Calculated properties

Crystal & Symmetry & Case & Method & Volume [Å³ per atom] & lab value \\
\hline
Ru5Rh & Pmm2 & -1% biaxial strain in the (001) plane & PBE & 13.6 & - \\
AlInP$_{2}$ & No. 187 & - & PBEsol & 22.1 & - \\
Al$_{4}$C$_{2}$Ge & No. 160 & at 8 GPa & LDA & 12.9 & - \\
MoSe$_{4}$W & No. 59 & biaxial ε$_{∥}$ = +1%, (010) plane & PBE+D3(BJ) & 20.1 & - \\
bcc potassium & - & - & AM05 & 63.8 & volume 75.62 Å³/atom (diffraction) \\
perovskite KTO & - & ε_[111] = -1.5%, uniaxial & rVV10 & 12.9 & unstrained KTaO3 (Pm-3m): volume 12.69 Å³/atom (298 K, diffraction) \\
Hf3Nb3C2N4 & C2/m & C2/m order with 33% unlike pairs & PBEsol & 11.1 & - \\
CInSSc & No. 156 & - & vdW-DF-cx & 20.8 & - \\
O$_{15}$Sr$_{5}$Ta$_{2}$V$_{2}$ & No. 164 & - & PBE+U & 13.0 & - \\
Ag$_{5}$Cu$_{2}$In$_{3}$ & No. 6 & - & r2SCAN & 18.5 & - \\
As$_{3}$In$_{4}$P & No. 25 & biaxial ε$_{∥}$ = +2.4%, (001) plane & GFN1-xTB (tight binding) & 28.0 & - \\
FeNiPdPt & No. 47 & biaxial ε$_{∥}$ = -0.75%, (010) plane & LDA & 12.6 & - \\
C$_{2}$GeSn$_{3}$ & No. 44 & - & rev-vdW-DF2 & 19.9 & - \\
Ag$_{4}$Cd$_{2}$InSn & No. 166 & - & LDA & 18.7 & - \\
Li2BiSbO6 & P4/m & - & LDA & 11.7 & - \\
α-quartz SiO2 & P3221 & +0.75% uniaxial strain along [0001] & BKS (force field) & 12.8 & unstrained SiO2 (P3221): volume 12.56 Å³/atom (diffraction) \\
CuIn$_{4}$ & No. 139 & ε_[100] = +3%, uniaxial & PET-OMAD-S (machine-learned potential) & 22.1 & - \\
wurtzite CdO & P63mc & -1% biaxial strain in the (11-20) plane & PBEsol & 16.2 & unstrained CdO (Fm-3m): volume 12.95 Å³/atom (diffraction) \\
Ga$_{3}$Y & No. 221 & - & r2SCAN & 19.1 & - \\
GeO$_{4}$Si & No. 65 & ε_[010] = +2%, uniaxial & optB88-vdW & 9.0 & - \\
Cu$_{2}$IrSn & No. 160 & at 2.5 GPa & r2SCAN & 14.2 & - \\
NbSi$_{4}$Ti & No. 22 & ε_[001] = +1.5%, uniaxial & PBEsol & 14.2 & - \\
La$_{2}$PtSi$_{6}$ & No. 38 & biaxial ε$_{∥}$ = -2.4%, (001) plane & PBEsol & 19.3 & - \\
Ti2N2O & Cmc21 & -1% biaxial strain in the (100) plane & PBEsol & 16.1 & - \\
B2 CoGa & - & ε_[111] = -0.8%, uniaxial & PBE & 11.9 & unstrained CoGa (Pm-3m): volume 11.98 Å³/atom (diffraction) \\
Ge3N4 & P31c & +1.5% biaxial strain in the (0001) plane & LDA & 12.6 & - \\
ω-tungsten diboride & - & biaxial ε$_{∥}$ = -0.8%, (10$\bar{1}$0) plane & PET-OMat-S (machine-learned potential) & 9.1 & unstrained WB2 (P63/mmc): volume 8.91 Å³/atom (diffraction) \\
CN$_{3}$Nb$_{4}$ & No. 38 & atomic ordering with P$\bar{6}$m2 symmetry & MACE-MPA-0 (machine-learned potential) & 11.1 & - \\
W3MoS8 & Pmm2 & +1.6% biaxial strain in the (010) plane & PET-MAD-S 1.6+D3(BJ) (machine-learned potential) & 18.4 & - \\
ZrRe2Mo & P2/m & at 10 GPa & PBE & 15.9 & - \\
Ba$_{2}$O$_{6}$TiZr & No. 99 & biaxial ε$_{∥}$ = -1.2%, (001) plane & MACE-MPA-0+D3(BJ) (machine-learned potential) & 13.9 & - \\
TaZr & No. 65 & - & r2SCAN & 20.1 & - \\